iron(III) antimonate (I4₁md) by r2SCAN+U+rVV10 → mean atomic volume 11 Å3/atom
TiHfSe₃ (P3̄1m) by r2SCAN+rVV10 → computed energy band gap 0.0 eV
Sn₂CuCa₂As (R3m) by r2SCAN → heat of formation -0.7 eV per atom
ZnCoPF (Cmc2₁) by r2SCAN+rVV10 (remark: the magnetic order is undecided) → largest local moment 0.22 μ_B, J_s 0.04 T, magnitude of the spin polarization at the Fermi level 10 %, E(lowest non-FM order) − E(FM) 1 meV per magnetic atom
Sn₇GaAg (P4̄3m) by r2SCAN+rVV10 → bulk modulus 48 GPa
AlSI (Pca2₁) by G0W0 from r2SCAN (with r2SCAN's spin-orbit coupling added) → computed lowest direct G₀W₀ quasiparticle gap including SOC 4.88 eV, computed minimum direct gap minus fundamental gap from G0W0 with spin-orbit coupling 0.02 eV
PdCoCrSrP₃ (Pnma) by r2SCAN → largest local moment 2.48 μ_B, J_s 0.00 T, magnitude of the spin polarization at the Fermi level 0.00 %
bismuth oxide fluoride (I4̄) by r2SCAN → mean atomic volume 19 Å3/atom [measured: BiOF (P4/nmm): volume = 14.66 Å³/atom (diffraction)]
CuYSi (P6̄m2), ISPIN = 1 by r2SCAN → heat of formation -0.7 eV per atom
Bi₄SnCr₂ (P4/mbm) by r2SCAN+rVV10 → density 9.78 g/cm3, E_hull (compound itself excluded from the hull) 137 meV atom⁻¹, cohesive energy of the solid 2.88 eV per atom, total DOS at the Fermi energy 0.51 per eV per atom
Pd₂NiSe (Cmcm), double counting: fixed, bands: pbesol, kelvin: 600 by PBEsol+DMFT at 600 K with a fixed double counting, paramagnetic → paramagnetic DMFT band gap 0.0 eV, mass enhancement m*/m from DFT+DMFT 2.06, Sommerfeld coefficient γ per formula unit from DMFT 14.7 mJ/(mol K²), maximum single-axis long-lived local moment of the paramagnetic phase from DMFT 0.43 μ_B, largest instantaneous local magnetic moment along one axis from DMFT 1.03 μ_B
Ru3Pt3Ga (P4/nmm) by r2SCAN (remark: the magnetic order is undecided) → net spin moment 0.0 μ_B/atom